First-principles data

WC predicts that YAu2Ge2 (I4/mmm) (on the lattice of YPd2Ge2) has a density of states within about 0.2 eV of the Fermi level of 0.236 states/eV per atom.

PBEsol predicts that trigonal CsGeSbBr6 (P312) has an electron effective mass of 0.62 electron masses.

BEEF-vdW gives D019 WCo3 (P63/mmc) ((10-10) plane strained biaxially by +3%) a magnetic moment of 0.26 μB per atom.

Experimentally, Ga0.25Al0.75N (alloy, wurtzite, P63mc) has a band gap of 5.25 eV (film, 300 K, deep-UV photoluminescence). HSE06 predicts that rhombohedral ordered Ga0.25Al0.75N (R3m) ((0001) plane strained biaxially by -1%) has a calculated band gap of 4.13 eV.

MACE-MPA-0 (machine-learned potential) gives orthorhombic Sc3P2Se (Immm) a volume of 19.2 Å³ per atom.

vdW-DF-cx gives RbSi (P3m1) a formation energy of 0.01 eV per atom.

HSE06+BSE gives tetragonal lead metatantalate (PbTa2O6) (P4/mmm) (uniaxial strain ∥ [001]: +0.75%) a refractive index at 589 nm with excitons of 2.502.

r²SCAN gives monoclinic MgPbSn2Te4 (P2/m) ((001) biaxial strain, ε∥ = +4.5%, ε⊥ = 0) (remark: without LO-TO splitting) a highest zone-center phonon of 140 cm⁻¹.

r²SCAN gives tetragonal PbGe2SSeTe (I4mm) (at the lattice parameters of Sn2PbSSeTe) (remark: without LO-TO splitting) a highest zone-center phonon of 269 cm⁻¹.

PBEsol predicts that cubic ordered PdIn0.5Al0.5 (Fm-3m) (remark: doubtful: two programs disagree under PBEsol) has a phonon-limited resistivity at 300 K of 11.3 μΩ cm.

optPBE-vdW gives orthorhombic Sb2Te5 (Fdd2) (remark: doubtful: it relaxed to a cell whose proportions differ from the given one's by over 8%) a hole mass (harmonic mean over directions) of 0.591 m_e.

HSE06 predicts that BaSb2As2O11 (R-3m) has a density of 4.741 g/cm³, a mean distance to the nearest neighbour of 1.812 Å, a lattice constant a of 5.408 Å, a lattice constant c of 29.32 Å and a mean distance from the Sb site to its 6 nearest neighbours of 1.945 Å.

rVV10 predicts that O1-nickel dioxide (P-3m1) (+3.6% [1-100]/[0001] shear strain) (remark: doubtful: it relaxed to a cell whose proportions differ from the given one's by over 8%) has an energy relative to the unstrained cell of 0.433 meV/atom and a shear stress of 0.363 GPa.

PET-OMat-S (machine-learned potential) predicts that Ru2Ge3 (P-4c2) (+1.5% biaxial strain in the (001) plane) has a lowest optical phonon at the zone centre (negative if imaginary) of -34.65 cm⁻¹.

In experiments on unstrained Al (Fm-3m), the resistivity is 2.6 μΩ cm (293 K). r²SCAN gives Al (Fm-3m) (-3.6% uniaxial strain along [111]) (remark: doubtful: the cell may not be fully relaxed) a phonon-limited resistivity at 300 K of 1.9 μΩ cm.

LMBJ gives tetragonal BeAl2SiN4 (I-42m) an electron effective mass of 0.41 electron masses.

r2SCAN0 predicts that tetragonal NaYW2O8 (I-4) has a volume of 12.4 Å³ per atom.

PBEsol predicts that rhombohedral BaInCu2 (R3m) has a resistivity times mean free path, ρλ (mean over directions) of 18.10 10⁻¹⁶ Ω m², a resistivity times mean free path, ρλ (in the basal plane) of 14.36 10⁻¹⁶ Ω m², a resistivity times mean free path, ρλ (along c) of 37.69 10⁻¹⁶ Ω m², a Poisson's ratio (Hill average) of 0.368, a longitudinal speed of sound in a polycrystal of 3.191 km/s and a transverse speed of sound in a polycrystal of 1.460 km/s.

HSE06 predicts that Ni3CuAl4 (P4/mmm) has a volume of 12.1 Å³ per atom.

HSE06 predicts that orthorhombic Ba2PbF6 (Immm) ((010) biaxial strain, ε∥ = +1.6%, ε⊥ = 0) has a calculated band gap of 6.32 eV.

SevenNet-0 (machine-learned potential) gives tetragonal ScTa2Al4 (I4/mmm) (remark: without LO-TO splitting) a highest zone-center phonon of 327 cm⁻¹.

r²SCAN gives orthorhombic Pb2MgSSe2 (Imm2) (+1.5% strain along [100], no Poisson relaxation) a mean distance to the nearest neighbour of 2.855 Å, a shortest distance from S to its first shell of neighbours of 2.673 Å and a longest distance from S to its first shell of neighbours of 3.127 Å.

HSE06 gives rhombohedral ordered Cd0.625Zn0.375Se0.5Te0.5 (R3m) a calculated smallest direct gap of 0.874 eV.

mBEEF predicts that monoclinic P2Se (P21/m) ((001) plane strained biaxially by +1.5%) has a calculated band gap of 0.53 eV.